First-principles data

When NCl (P1̄) is calculated with rev-vdW-DF2, the formation energy from the elements is -0.1 eV/atom.
We ran HSE06 hybrid DFT on GaMg₂N (R3̄m) and found that its calculated VBM–CBM gap is 0.0 eV.
We ran rVV10 on C₁₀H₁₀Fe (P2₁/c) (remark: without LO-TO splitting) and found that its highest phonon wavenumber at q = 0 (without LO–TO splitting) is 3162 cm-1. When C10H10Fe (P21/c) is measured, the highest zone-centre phonon is 3101 cm⁻¹ (single crystal, 295 K, ATR-FTIR).
We ran r2SCAN meta-GGA on Hf₂SSeTe₂ (Pmm2) (1 GPa) and found that its d_max from Se to its first coordination shell is 2.788 Å and its relative change in volume ΔV/V_0 is -2.466 %.
When TaMo₂TiSi₄ (Pmm2) (biaxial ε_∥ = +2.4%, (100) plane) is calculated with r2SCAN meta-GGA, the d_max from Si to its first coordination shell is 3.047 Å and the ε_⊥ (normal to the (100) plane) is -2.438 %.
When Ir₁₀TiTa (Pmmm) is calculated with r2SCAN meta-GGA, the a-axis lattice constant is 3.869 Å, the b is 3.876 Å, the length of lattice vector c is 11.64 Å, the density is 20.46 g/cm³, the average nearest-neighbour interatomic distance is 2.710 Å and the d_min(Ti–first shell) is 2.693 Å.
When NaCaHfNbO6 (F-43m) is calculated with r2SCAN meta-GGA, the formation energy from the elements is -3.2 eV/atom.
When Al₃Pt₂Ta (P4/mmm) (at the lattice parameters of TaCo₂Al₃) is calculated with r2SCAN meta-GGA, the electronic density of states near the Fermi level (within about 0.2 eV) is 0.358 states/eV per atom.
We ran BEEF-vdW on Pd₂CeCaAs₂ (P3̄m1) and found that its calculated VBM–CBM gap is 0.0 eV.
We ran WC on Pd₃Rh₂ (R3̄m) (under uniaxial strain of +1.6% in the [11̄00] direction, other dimensions fixed) and found that its electronic density of states near the Fermi level (within about 0.2 eV) is 1.718 states/eV per atom.
We ran DFT (PBEsol) on NbW₅Ta (Fmm2) (remark: without LO-TO splitting) and found that its highest phonon wavenumber at q = 0 (without LO–TO splitting) is 232 cm-1.
When Li₂UBa₂S₅ (C2/m) is calculated with PET-OMat-S+D3(BJ) (machine-learned potential), the bulk elastic modulus is 45 GPa.
When Ir₃Re (P6₃/mmc) is calculated with r2SCAN meta-GGA, the bulk elastic modulus is 391 GPa.
When Zr₃O (P6₃22) (biaxial ε_∥ = +3%, (112̄0) plane) is calculated with HSE06 hybrid DFT, the electronic density of states near the Fermi level (within about 0.2 eV) is 0.470 states/eV per atom.
When Sc₃Ga₂N₅ (C2/m) (at the lattice parameters of Ga₂Al₃N₅) is calculated with HSE06 hybrid DFT, the calculated direct band gap is 2.493 eV.
We ran HSE06 hybrid DFT on NiCuCo₂Mo₄ (Pmm2) (remark: doubtful: it includes the strain energy of another functional's geometry) and found that its formation energy from the elements is 0.4 eV/atom.
We ran r2SCAN+D3(BJ) on ReSeTe (P63mc) and found that its formation energy from the elements is 0.0 eV/atom.
We ran r2SCAN meta-GGA on InNi₄La₂Si₃ (P4̄m2) (under uniaxial strain of -4.5% in the [100] direction, other dimensions fixed) and found that its calculated VBM–CBM gap is 0.0 eV.
We ran LC-ωPBE on rhombohedral bismuth iron oxide (+3.6% shear, axes [0001] and [112̄0]) and found that its calculated direct band gap is 8.589 eV and its largest atomic spin magnetic moment is 4.073 μ_B. As measured, unstrained BiFeO3 (rhombohedrally distorted perovskite, R3c) has an ordered moment of 4.11 μB (single crystal, for Fe).
When SnPb₄Se₂Te₃ (Imm2) is calculated with LAK, the V/N is 36 Å^3/atom.
We ran HSE06 hybrid DFT on NiAs-type scandium monotelluride (under uniaxial strain of -2.4% in the [112̄0] direction, other dimensions fixed) (remark: doubtful) and found that its avg. Fermi velocity v_F is 5.121 10⁵ m/s.
When Ba2SnPbO6 (P4/mmm) is calculated with HSE06 hybrid DFT, the formation energy from the elements is -2.0 eV/atom.
We ran rev-vdW-DF2 on 2H-WSSe (P63mc) and found that its density is 8.497 g/cm³, its average nearest-neighbour interatomic distance is 2.462 Å, its a-axis lattice constant is 3.235 Å, its length of lattice vector c is 12.72 Å and its average distance from the W site to its 6 nearest neighbors is 2.482 Å.
When zirconium(IV) telluride (P6₃mc) is calculated with HSEsol, the calculated VBM–CBM gap is 0.0 eV.
We ran DFT (PBEsol) on NiAg₂W₃ (P4/mmm) (at the lattice parameters of W₃Ir₂Ni) and found that its electronic density of states near the Fermi level (within about 0.2 eV) is 0.955 states/eV per atom, its Voigt–Reuss–Hill shear modulus is 95.02 GPa, its VRH Young's modulus is 257.7 GPa, its elastic tensor component C11 is 388.7 GPa, its elastic tensor component C12 is 221.0 GPa and its elastic tensor component C13 is 271.5 GPa.
When Al₅NAs₃Sb (Cm) is calculated with DFT (PBEsol), the density is 3.763 g/cm³, the average nearest-neighbour interatomic distance is 2.286 Å, the a-axis lattice constant is 7.175 Å, the b is 3.796 Å, the length of lattice vector c is 16.08 Å and the cell angle beta (conventional cell) is 93.17 deg.
We ran r2SCAN meta-GGA on GaHg₂CsTe₄ (I222) and found that its V/N is 40 Å^3/atom.
When PtRuTa₂ (Cmmm) is calculated with SevenNet-0 (machine-learned potential), the bulk elastic modulus is 168 GPa.
When Ni₄PtRh₅ (P3m1) (-2.4% [0001] uniaxial strain) is calculated with SevenNet-0 (machine-learned potential), the V/N is 13 Å^3/atom.
When Ru₂B₃ (P6₃/mmc) (10 GPa) is calculated with DFT (PBEsol), the electronic density of states near the Fermi level (within about 0.2 eV) is 0.191 states/eV per atom.
We ran DFT-LDA on rubidium cobalt trifluoride (P4/mmm) and found that its magnetic moment is 0.0 μB/atom.
When Sn₃Si₅C₆Ge₂ (P3m1) (biaxial ε_∥ = +1.6%, (0001) plane) is calculated with vdW-DF-cx, the electronic density of states near the Fermi level (within about 0.4 eV) is 0.119 states/eV per atom.